Calculated properties

trigonal Pt3Cd2Cu in P-3m1, keeping the Pt3Ag2Cu lattice by DFT-HSE06 → lowest q = 0 optical phonon frequency ν_opt (minus sign if imaginary) 33.79 cm^-1
Hf3TiC4 in Pm-3m by PET-OMAD-S (machine-learned potential) → cell volume per atom 12 A^3/atom
face-centered cubic Ru by DFT (LDA) → cell volume per atom 13 A^3/atom; vs experiment: Ru (P63/mmc): volume = 13.57 Å³/atom (diffraction)
monoclinic CdMg3ZnS2Te3 in Cm by DFT-PBEsol → cell volume per atom 28 A^3/atom
monoclinic Sr2Sc3InO8 in Cm, (100) biaxial strain, ε = +0.75% by DFT-r2SCAN (remark: without LO-TO splitting) → top zone-centre optical mode 650 cm^-1
trigonal InGeBiS in P3m1 by PET-OMAD-S+D3(BJ) (machine-learned potential) (remark: without LO-TO splitting) → top zone-centre optical mode 261 cm^-1
rhombohedral Au3VSSe3 in R3m, keeping the Ag3VSSe3 lattice by DFT-r2SCAN → lowest q = 0 optical phonon frequency ν_opt (minus sign if imaginary) 23.78 cm^-1
tetragonal Ca2HfS4 in I4/mmm by PET-OMat-S (machine-learned potential) (remark: without LO-TO splitting) → top zone-centre optical mode 389 cm^-1
trigonal KLiBe2Bi2 in P-3m1 by mBEEF → directional harmonic mean hole mass ⟨1/m_h*⟩⁻¹ 0.165 mₑ
Pb2CdSnS4 in R3m by DFT-r2SCAN (remark: without LO-TO splitting) → top zone-centre optical mode 244 cm^-1
orthorhombic Hf6W3PdAu2 in Cmmm by PET-MAD-S 1.6 (machine-learned potential) → E_form -0.3 eV per atom
tetragonal PdNi2Tl in P4/mmm by DFT-HSE06 → computed band gap 0.0 eV